Formula; Space group; System; Theory; Result; measured
indium mononitride; P4_2/mnm, No. 136; -; HSE06; "lattice constant a 6.054 Å; lattice constant c 3.537 Å; density 6.602 g/cm³; mean distance to the nearest neighbour 2.128 Å; shortest distance from In to its first shell of neighbours 2.128 Å; longest distance from In to its first shell of neighbours 2.190 Å"; InN (hexagonal, P63mc): density 6.88 g/cm³ (298 K)
Al5NiTaTi; P2, No. 3; -; r²SCAN; "lattice constant a 4.938 Å; lattice constant b 5.379 Å; lattice constant c 4.970 Å; density 5.834 g/cm³; mean distance to the nearest neighbour 2.667 Å; β of the conventional cell 114.4 °"; -
Co4Ge3Ti; I4/mmm, No. 139; at 9 GPa; PBEsol; "lattice constant a 4.029 Å; lattice constant c 11.23 Å; density 9.136 g/cm³; mean distance to the nearest neighbour 2.428 Å; mean distance from the Ge site to its 14 nearest neighbours 2.618 Å"; -
Hg3S6Se2Zn5; P3m1, No. 156; biaxial ε_∥ = -0.8%, (0001) plane; r²SCAN; "lattice constant a 3.928 Å; lattice constant c 26.77 Å; density 5.938 g/cm³; mean distance to the nearest neighbour 2.398 Å; strain normal to the (0001) plane 0.519 %"; -
InSe; I4/mmm; -1% biaxial strain in the (110) plane; r²SCAN; "lattice constant a 4.164 Å; lattice constant c 11.39 Å; density 6.515 g/cm³; mean distance to the nearest neighbour 2.634 Å; shortest distance from In to its first shell of neighbours 2.634 Å; longest distance from In to its first shell of neighbours 2.979 Å"; unstrained InSe (phase not stated): density 5.55 g/cm³
CaMgSi2P4; I-4; -; HSE06; "lattice constant a 6.240 Å; lattice constant c 8.691 Å; density 2.399 g/cm³; mean distance to the nearest neighbour 2.349 Å"; -
SBN50; P2/m, No. 10; biaxial ε_∥ = -2.4%, (100) plane; r²SCAN; "lattice constant a 6.207 Å; lattice constant b 3.781 Å; lattice constant c 10.25 Å; density 5.446 g/cm³; mean distance to the nearest neighbour 1.976 Å; shortest distance from Nb to its first shell of neighbours 1.859 Å"; -
InGa2Sc3N6; Amm2; -; r²SCAN; "lattice constant a 4.567 Å; lattice constant b 3.593 Å; lattice constant c 18.84 Å; density 5.083 g/cm³; mean distance to the nearest neighbour 2.052 Å; shortest distance from N to its first shell of neighbours 1.976 Å"; -
ferrocene (C10H10Fe); P2_1/c, No. 14; at 3 GPa; r2SCAN+D3(BJ); "lattice constant a 5.359 Å; lattice constant b 7.690 Å; lattice constant c 9.292 Å; density 1.934 g/cm³; mean distance to the nearest neighbour 1.121 Å; shortest distance from Fe to its first shell of neighbours 2.019 Å"; -
Ru3CoNiGa5; P4mm; at 8 GPa; PBEsol; "lattice constant a 2.930 Å; lattice constant c 14.30 Å; density 10.40 g/cm³; mean distance to the nearest neighbour 2.502 Å; mean distance from the Ga site to its first shell of neighbours 2.661 Å"; -
MnSeTe; P3m1, No. 156; -; r2SCAN+rVV10; "lattice constant a 3.738 Å; lattice constant c 5.820 Å; density 6.166 g/cm³; mean distance to the nearest neighbour 2.574 Å"; -
C3H8ClNO4; P21/c; -; HSE06+D3; "lattice constant a 8.025 Å; lattice constant b 8.086 Å; lattice constant c 9.671 Å; density 1.692 g/cm³; mean distance to the nearest neighbour 1.170 Å; β of the conventional cell 99.65 °"; a = 8.1, b = 8.269, c = 9.997 Å (single crystal, 293 K, single-crystal X-ray diffraction, on the paper's own axes)
CoIrSb2O8; P-1; -; r²SCAN; "lattice constant a 4.555 Å; lattice constant b 5.288 Å; lattice constant c 5.970 Å; density 7.720 g/cm³; mean distance to the nearest neighbour 1.919 Å; shortest distance from O to its first shell of neighbours 1.838 Å"; -
Zr2WTiTe8; C2/m; -4.5% biaxial strain in the (100) plane; r2SCAN+rVV10; "lattice constant a 14.03 Å; lattice constant b 7.293 Å; lattice constant c 6.296 Å; density 7.397 g/cm³; mean distance to the nearest neighbour 2.776 Å; shortest distance from Zr to its first shell of neighbours 2.828 Å"; -
O2SeY4; R-3m, No. 166; -; r²SCAN; "lattice constant a 3.640 Å; lattice constant c 35.87 Å; density 5.646 g/cm³; mean distance to the nearest neighbour 2.496 Å; shortest distance from O to its first shell of neighbours 2.374 Å; longest distance from O to its first shell of neighbours 2.555 Å"; -
C49 hafnium digermanide; -; -; r²SCAN; "lattice constant a 3.781 Å; lattice constant b 15.03 Å; lattice constant c 3.742 Å; density 10.11 g/cm³; mean distance to the nearest neighbour 2.665 Å; shortest distance from Hf to its first shell of neighbours 2.754 Å"; a = 3.815, b = 15.004, c = 3.78 Å (diffraction, on the paper's own axes)